Sn3N4 (I-43d) | DFT-PBE | modulus of rigidity (Hill average) 43.66 GPa | VRH Young's modulus 111.1 GPa | C11 107.6 GPa | C12 68.32 GPa | C44 73.95 GPa; vs measured: Sn3N4 (γ, spinel, Fd-3m): shear modulus 64 GPa (nanoindentation)
antiperovskite Sr₃SnO (No. 221) | DFT-PBEsol | modulus of rigidity (Hill average) 39.24 GPa | VRH Young's modulus 92.82 GPa | C11 97.64 GPa | C12 24.31 GPa | C44 41.06 GPa
Ca3 O4 Zn1 (No. 221) | rigid-ion Morse (force field) | modulus of rigidity (Hill average) 70.61 GPa | VRH Young's modulus 178.3 GPa | C11 269.7 GPa | C12 52.59 GPa | C44 52.58 GPa
Mo1 S4 Sn1 (No. 65) | PET-OMat-S (machine-learned potential) | modulus of rigidity (Hill average) 29.19 GPa | VRH Young's modulus 77.59 GPa | Poisson's ratio (Voigt–Reuss–Hill average) 0.329 | longitudinal sound speed in the polycrystalline material 5.134 km s⁻¹ | vt (polycrystal) 2.591 km s⁻¹ | Debye temperature from elastic constants 309.5 K
GaAl3N4 (P-43m) | DFT-PBE | modulus of rigidity (Hill average) 115.5 GPa | VRH Young's modulus 287.7 GPa | C11 275.3 GPa | C12 144.5 GPa | C44 169.1 GPa
Se1 Zn1 (No. 119), same cell size and shape as MnSe | PBE+U | modulus of rigidity (Hill average) 22.80 GPa | VRH Young's modulus 53.03 GPa | C11 57.55 GPa | C12 5.89 GPa | C13 14.67 GPa | C33 50.56 GPa; vs measured: unstrained Se1 Zn1 (F-43m): shear modulus 28.9 GPa (polycrystal, ultrasonic pulse-echo overlap), Young's modulus 67 GPa (polycrystal, standard CVD)
As1 In4 P2 Sb1 (No. 115) | MACE-MPA-0 (machine-learned potential) | modulus of rigidity (Hill average) 21.40 GPa | VRH Young's modulus 56.77 GPa | C11 89.18 GPa | C12 30.74 GPa | C13 45.64 GPa | C33 69.01 GPa
O4 Sc1 Ta1 (No. 65) | MACE-MPA-0+D3(BJ) (machine-learned potential) | modulus of rigidity (Hill average) 89.00 GPa | VRH Young's modulus 232.2 GPa
Ag1 Au1 (No. 187) | EAM (force field) | modulus of rigidity (Hill average) 34.70 GPa | VRH Young's modulus 95.99 GPa | E − E(CuPt-type) 0.270 meV/atom | Poisson's ratio (Voigt–Reuss–Hill average) 0.383 | longitudinal sound speed in the polycrystalline material 3.491 km s⁻¹ | vt (polycrystal) 1.520 km s⁻¹
Ag1 Al2 Cu1 (No. 187) | PET-OMat-S (machine-learned potential) | modulus of rigidity (Hill average) 34.40 GPa | VRH Young's modulus 92.78 GPa | C11 133.4 GPa | C12 94.40 GPa | C13 62.38 GPa | C33 222.0 GPa
Mg3ZnO4 (Cmmm) | DFT-PBE | modulus of rigidity (Hill average) 98.75 GPa | VRH Young's modulus 244.5 GPa | relative total energy (P3m1 phase taken as zero) -31.75 meV/atom | Poisson's ratio (Voigt–Reuss–Hill average) 0.238 | longitudinal sound speed in the polycrystalline material 8.159 km s⁻¹
wurtzite MgO (P63mc), on the lattice of ZnO | DFT-r2SCAN | modulus of rigidity (Hill average) 54.59 GPa | VRH Young's modulus 143.1 GPa | C11 208.7 GPa | C12 101.0 GPa | C13 83.83 GPa; vs measured: unstrained MgO (Fm-3m): shear modulus 128 GPa (recommended reference value G0, fully dense), Young's modulus 332 GPa (Kodak Irtran 5)
2H-WSe₂ (No. 194) | rev-vdW-DF2 | modulus of rigidity (Hill average) 37.73 GPa | VRH Young's modulus 90.67 GPa | C11 191.4 GPa | C12 38.27 GPa | C13 11.51 GPa; vs measured: WSe2 (P63/mmc): Young's modulus 258.6 GPa (monolayer)
CsAlO2 (Fd-3m) | PET-OMat-S (machine-learned potential) | modulus of rigidity (Hill average) 45.93 GPa | VRH Young's modulus 117.1 GPa | C11 116.6 GPa | C12 71.61 GPa | C44 73.75 GPa | Poisson's ratio (Voigt–Reuss–Hill average) 0.275
Mo7 N8 W1 (No. 10) | SevenNet-0 (machine-learned potential) | modulus of rigidity (Hill average) 136.1 GPa | VRH Young's modulus 360.0 GPa
B2 N1 P1 (No. 156) | MACE-MPA-0 (machine-learned potential) | modulus of rigidity (Hill average) 91.62 GPa | VRH Young's modulus 236.3 GPa | C11 278.6 GPa | C12 108.8 GPa | C13 120.4 GPa | C33 483.9 GPa